Calculated properties

beta-Li3TaO4 by optB88-vdW => calculated widest DOS gap near the Fermi level EF 4.705 eV, calculated occupied-unoccupied gap 4.705 eV [measured: smallest direct gap 4.85 eV (diffuse reflectance)]
In5Ga3P8 [Cm], Zn substituting for In (site 3 of 5), 1 in 15 by GGA-PBEsol (remark: doubtful) => calculated widest DOS gap near the Fermi level EF 0.422 eV
CdZn2Se3 [I-4m2], Zn_Cd^0, simulation box of 30 atoms by DD-RSH-CAM => calculated widest DOS gap near the Fermi level EF 2.413 eV, calculated occupied-unoccupied gap 2.413 eV
B-Nb2O5 [C2/c], Lu_Nb, 1/8 substitution by MS-B86bl => calculated widest DOS gap near the Fermi level EF 1.834 eV, calculated occupied-unoccupied gap 0.060 eV [measured: Nb2O5 (phase not stated): band gap 3.4 eV (n-type)]
Ca6Si2O [P21/c], Cd_Ca (site 1 of 3), 1/24 substitution by r2SCAN+D3(BJ) => calculated widest DOS gap near the Fermi level EF 0.273 eV, calculated occupied-unoccupied gap 0.273 eV
Tl3PO4 [P63], As_P, 1/4 substitution by AK13 => calculated widest DOS gap near the Fermi level EF 3.965 eV, calculated occupied-unoccupied gap 3.965 eV
Cs4HCl2Br [P2/m], Rb_Cs (next to 2 Br, 3 Cl and 1 H), 1/16 substitution by r2SCAN+SOC => calculated widest DOS gap near the Fermi level EF 3.666 eV, calculated occupied-unoccupied gap 3.666 eV
RbAgSiF6 [P312], neutral Si interstitial, 27-atom cell by vdW-DF3-opt1 => calculated widest DOS gap near the Fermi level EF 1.357 eV, calculated occupied-unoccupied gap 0.885 eV
2H-WSe2, Al_W, 1/8 substitution by HSE06+D3(BJ) => calculated widest DOS gap near the Fermi level EF 0.745 eV, calculated occupied-unoccupied gap 0.000 eV [measured: undoped WSe2 (2H, P63/mmc): band gap 1.2 eV (bulk, indirect)]
NaAlSe2 [I-42d], P_Se, 1/16 substitution by LDA => calculated widest DOS gap near the Fermi level EF 1.899 eV, calculated occupied-unoccupied gap 0.296 eV
β-BiI, V_I^0 (site 1 of 2), simulation box of 24 atoms by rev-vdW-DF2 => calculated widest DOS gap near the Fermi level EF 0.560 eV, calculated occupied-unoccupied gap 0.000 eV [measured: BiI (C2/m): band gap 0.12 eV (at 316 K, by angle-resolved photoemission, on a single crystal)]
Mg3ZnS4 [P-43m] by LDA => calculated widest DOS gap near the Fermi level EF 2.725 eV, calculated occupied-unoccupied gap 2.725 eV
In2AlAs3 [P63mc] by HSEsol => calculated widest DOS gap near the Fermi level EF 0.905 eV, calculated occupied-unoccupied gap 0.905 eV
In2GaN3 [C2221], Ga_i^0, simulation box of 24 atoms by HSE => calculated widest DOS gap near the Fermi level EF 0.456 eV, calculated occupied-unoccupied gap 0.000 eV
CsHF [C2/m] by LDA => calculated widest DOS gap near the Fermi level EF 5.373 eV, calculated occupied-unoccupied gap 5.373 eV
SrCO3 [Ama2], Ge_C, 1/6 substitution by RS-DDH => calculated widest DOS gap near the Fermi level EF 7.863 eV, calculated occupied-unoccupied gap 7.863 eV
Zn3Se2Te [C222], In_Zn (next to 3 Se and 1 Te), 1/12 substitution by HSE => calculated widest DOS gap near the Fermi level EF 1.270 eV, calculated occupied-unoccupied gap 0.000 eV
InSiTe3 [P-31m], Rh_Te, 5.56% Rh substitution by r2SCAN-L => calculated widest DOS gap near the Fermi level EF 0.525 eV, calculated occupied-unoccupied gap 0.000 eV
CsCr5S8 [C2/m], V_Cr^0 (site 3 of 3), simulation box of 28 atoms by r2SCANh (remark: not the ground state; doubtful) => calculated widest DOS gap near the Fermi level EF 0.827 eV, calculated occupied-unoccupied gap 0.287 eV
MgSn4ZnO6, V_Sn^0 (site 1 of 4) in a sheet, simulation box of 36 atoms by HSE03 => calculated widest DOS gap near the Fermi level EF 1.621 eV, calculated occupied-unoccupied gap 1.318 eV, total spin magnetic moment of the cell 2 μ_B, largest single-site spin moment (m_max) 0.115 μ_B
delafossite CuGaO2 [R-3m] by GAM => calculated widest DOS gap near the Fermi level EF 0.824 eV, calculated occupied-unoccupied gap 0.824 eV [measured: band gap 2.55 eV (powder, optical absorption)]
Na2CdSnCl6 [R3] by LDA => calculated widest DOS gap near the Fermi level EF 2.617 eV, calculated occupied-unoccupied gap 2.617 eV
Fr2CdSe2 [Ibam] by v2-sregTM => calculated widest DOS gap near the Fermi level EF 1.758 eV, calculated occupied-unoccupied gap 1.758 eV
Ca8Y15PbO32 [R-3m] by GGA-PBEsol => calculated widest DOS gap near the Fermi level EF 2.477 eV, calculated occupied-unoccupied gap 0.163 eV
Sr2Cu2HfSe5 [C2/m], Co_Cu, 16.7% Co substitution by GW (G0W0 from r2SCAN) => calculated widest DOS gap near the Fermi level EF 0.307 eV, calculated occupied-unoccupied gap 0.307 eV
Al6C3N2 [R-3m], Cr_Al (next to 3 C), 1/18 substitution by HSE (remark: doubtful: the moment doesn't fit the electron count, so bands are partly filled on this k-mesh) => calculated widest DOS gap near the Fermi level EF 1.323 eV, calculated occupied-unoccupied gap 0.000 eV, total spin magnetic moment of the cell 1.5 μ_B, largest single-site spin moment (m_max) 1.987 μ_B
Rb₂LiAlH₆ (rubidium lithium aluminum hydride) [Fm3̄m], potassium atom occupying a rubidium lattice site, site fraction 1/8 by B1WC => calculated widest DOS gap near the Fermi level EF 3.240 eV, calculated occupied-unoccupied gap 3.240 eV
GeCu2O4 [Fddd] by HISS => calculated widest DOS gap near the Fermi level EF 4.290 eV, calculated occupied-unoccupied gap 4.290 eV, largest single-site spin moment (m_max) 0.792 μ_B [measured: GeCu2O4 (I41/amd): ordered moment 0.89 μB (for Cu, 2 K, neutron powder diffraction)]
SrZnO2 [R-3m] by BLYP+U => calculated widest DOS gap near the Fermi level EF 2.152 eV, calculated occupied-unoccupied gap 2.152 eV [measured: SrZnO2 (Pnma): band gap 3.95 eV (nanostructure, optical absorption edge)]
LuBi2O4I [P4/mmm] by TASK => calculated widest DOS gap near the Fermi level EF 2.566 eV, calculated occupied-unoccupied gap 2.566 eV
BPSe4 [I-4], neutral P interstitial, 30-atom cell by HSE (remark: doubtful: the run may have ended in a false, metastable or unconverged electronic or spin state) => calculated widest DOS gap near the Fermi level EF 1.510 eV, calculated occupied-unoccupied gap 0.000 eV, total spin magnetic moment of the cell 0.000 μ_B, largest single-site spin moment (m_max) 0.000 μ_B
MgAl2O4 [I41/amd], Pd_Mg, 1/4 substitution by HSE (remark: doubtful: the run may have ended in a false, metastable or unconverged electronic or spin state) => calculated widest DOS gap near the Fermi level EF 2.060 eV, calculated occupied-unoccupied gap 0.000 eV